HfTa2N (P4/nmm), compare: mixture by DFT (LDA) -> volume in LDA 14.46 Å³ per atom, formation energy in LDA -1.008 eV per atom
AuTi5N4 (R-3m), compare: mixture by DFT (LDA) -> volume in LDA 10.54 Å³ per atom, formation energy in LDA -1.822 eV per atom
Cu4Hg8Ga3RhS16 (I-4), compare: elements by DFT (LDA) -> volume in LDA 20.74 Å³ per atom, formation energy in LDA -0.346 eV per atom, largest moment on an atom in LDA 0.00 μB
tantalum digermanide (TaGe2) (P6222), compare: mixture by DFT (LDA) -> volume in LDA 15.46 Å³ per atom, formation energy in LDA -0.319 eV per atom; vs measured: volume 15.79 Å³/atom (diffraction)
Li2Pd2H (P4/mmm), compare: elements by DFT (LDA) -> volume in LDA 10.85 Å³ per atom, formation energy in LDA -0.463 eV per atom
defect pyrochlore PbTcO3, compare: mixture by DFT (LDA) -> volume in LDA 13.26 Å³ per atom, formation energy in LDA -1.569 eV per atom, largest moment on an atom in LDA 0.00 μB
MnP-type palladium monogermanide, compare: elements by DFT (LDA) -> volume in LDA 15.43 Å³ per atom, formation energy in LDA -0.518 eV per atom; vs measured: volume 15.75 Å³/atom (diffraction)
Nd4Mg3Co2 (P2/m), compare: elements by DFT (LDA) (remark: 4f levels left out) -> volume in LDA 23.46 Å³ per atom, formation energy in LDA -0.108 eV per atom
Cd2Nb2O7 (Fd-3m), compare: mixture by DFT (LDA) -> volume in LDA 12.28 Å³ per atom, formation energy in LDA -2.383 eV per atom; vs measured: volume 12.67 Å³/atom (diffraction)
Ta5Re3 (P4/mmm), compare: elements by DFT (LDA) -> volume in LDA 16.01 Å³ per atom, formation energy in LDA -0.358 eV per atom
Zr3GeN (Cmcm), compare: mixture by DFT (LDA) -> volume in LDA 16.12 Å³ per atom, formation energy in LDA -1.388 eV per atom
epsilon-Hf3N2, compare: mixture by DFT (LDA) -> volume in LDA 13.29 Å³ per atom, formation energy in LDA -1.744 eV per atom
C49 hafnium disilicide (Cmcm), compare: mixture by DFT (LDA) -> volume in LDA 15.51 Å³ per atom, formation energy in LDA -0.670 eV per atom; vs measured: volume 16.23 Å³/atom (diffraction)